Computed values

According to hybrid DFT (HSE06), Ca₅Si₂N₆ (C2/m) has a computed least direct gap of 3.76 eV. According to hybrid DFT (HSE06), mercury pyroantimonate (C2/c) has a computed least direct gap of 1.67 eV. In experiments on IrSbS (P213), the density is 10.45 g/cm³ (pyrite type, 298 K, ordered, X-ray density). At the hybrid DFT (HSE06) level, tolovkite (IrSbS) (P213) shows a computed least direct gap of 2.34 eV, a computed band gap with spin-orbit coupling of 2.09 eV, a density of 10.45 g/cm³ and an energy above competing phases of -120 meV/atom. According to hybrid DFT (HSE06), Zr₂La₂O₅S₂ (I4/mmm) has a computed least direct gap of 3.27 eV and a computed band gap with spin-orbit coupling of 3.20 eV. At the hybrid DFT (HSE06) level, VAu₃Te₄ (P4̄3m) shows a computed least direct gap of 1.23 eV. According to hybrid DFT (HSE06), BePaCSb (P4/nmm) has a computed least direct gap of 0.34 eV. At the hybrid DFT (HSE06) level, SnIn₅Sb₃Te (P1) shows a computed least direct gap of 0.31 eV. According to hybrid DFT (HSE06), beryllium carbonate (P4₁22) has a computed least direct gap of 8.24 eV. According to hybrid DFT (HSE06), Bi₂SF₄ (R3m) has a computed least direct gap of 3.47 eV. At the hybrid DFT (HSE06) level, Cd₂BiBF₄ (I4̄2d) shows a computed least direct gap of 1.82 eV, a density of 4.12 g/cm³ and an energy above competing phases of -2 meV/atom. According to r²SCAN+rVV10, ZrTe₂O₆ (P2₁/c) has a computed least direct gap of 3.99 eV. At the hybrid DFT (HSE06) level, Ag₃B₅O₉ (P2₁2₁2₁) shows a computed least direct gap of 3.32 eV, a density of 4.82 g/cm³ and an energy above competing phases of -6 meV/atom. According to hybrid DFT (HSE06), GaTl₂Ge₂Si₂BO₁₂ (C2/c) has a computed least direct gap of 5.60 eV. According to hybrid DFT (HSE06), ordered K₀.₅Na₀.₅Cl (R3̄m) has a computed least direct gap of 6.54 eV. Measurements on SbAs (hexagonal, R-3m) find a density of 6 g/cm³ (298 K). According to hybrid DFT (HSE06), antimony arsenide (P6₃mc) has a computed least direct gap of 2.21 eV, a density of 4.02 g/cm³ and an energy above competing phases of 34 meV/atom. According to r²SCANh, CdK₂SiTe₂Se₂ (Fmm2) has a computed least direct gap of 2.51 eV, a computed band gap with spin-orbit coupling of 2.39 eV, a density of 4.26 g/cm³ and an energy above competing phases of 31 meV/atom. At the hybrid DFT (HSE06) level, GaIn₂ScCa₂O₈ (P2₁/m) shows a computed least direct gap of 4.57 eV and an energy above competing phases of 26 meV/atom. According to hybrid DFT (HSE06), ordered AgMg₂.₅Cd₁.₅I₉ (P321) has a computed least direct gap of 3.45 eV. Experimentally, WO3 (P21/c) has a smallest direct gap of 3.5 eV (direct optical gap, photoelectrochemical). At the hybrid DFT (HSE06) level, tungstic oxide (P6₃) shows a computed least direct gap of 3.35 eV. According to hybrid DFT (HSE06), YBi3O6 (Ia-3) has a computed least direct gap of 3.65 eV. According to hybrid DFT (HSE06), BeOsGe (I4mm) has a computed least direct gap of 2.20 eV and a computed band gap with spin-orbit coupling of 0.91 eV. At the HSEsol level, Sn₆Ag₃Ir₅Zr₈Sb₂ (I4̄3m) shows a computed least direct gap of 1.17 eV, a computed band gap with spin-orbit coupling of 0.95 eV, a density of 9.76 g/cm³ and an energy above competing phases of 5 meV/atom. According to r²SCAN+rVV10, Cs4RbSnP3 (P21/c) has a computed least direct gap of 1.19 eV. At the DFT (r2SCAN) level, Ga₂Ge₂O₇ (P2/m) shows a computed least direct gap of 2.62 eV. At the hybrid DFT (HSE06) level, VKCl₆ (I4̄) shows a computed least direct gap of 1.93 eV. According to r²SCAN+rVV10, As4S3 (P21/m) has a computed least direct gap of 2.39 eV. In experiments on Cd0.5Zn0.5Se0.5S0.5 (wurtzite, P63mc), the band gap is 2.45 eV (film, 300 K, optical transmission). At the hybrid DFT (HSE06) level, ordered Cd₀.₅Zn₀.₅Se₀.₅S₀.₅ (R3m) shows a computed least direct gap of 2.15 eV, a density of 4.93 g/cm³ and an energy above competing phases of 36 meV/atom. According to hybrid DFT (HSE06), MoVLiO₆ (R3) has a computed least direct gap of 4.00 eV. At the hybrid DFT (HSE06) level, Bi₂BaOF₁₀ (P1̄) shows a computed least direct gap of 3.12 eV. According to hybrid DFT (HSE06), ZnK₄O₃ (Cc) has a computed least direct gap of 2.92 eV. In experiments on LiBr (rock salt, Fm-3m), the band gap is 7.6 eV (mostly low-temperature values). According to hybrid DFT (HSE06), lithium bromide (P6₃/mmc) has a computed least direct gap of 6.18 eV. According to hybrid DFT (HSE06), Mg₆Sr₃Si₅ (P6₃/m) has a computed least direct gap of 0.74 eV.